Calculated properties

When CaO (Fm-3m) is measured, the highest zone-centre phonon is 295 cm⁻¹ (infrared dielectric response). With r²SCAN, we obtain for CaO (remark: without LO-TO splitting) an ω_max(Γ) of 284 cm⁻¹.
With r²SCAN, we obtain for LaAuO2 in P6_3/mmc (remark: without LO-TO splitting) an ω_max(Γ) of 655 cm⁻¹.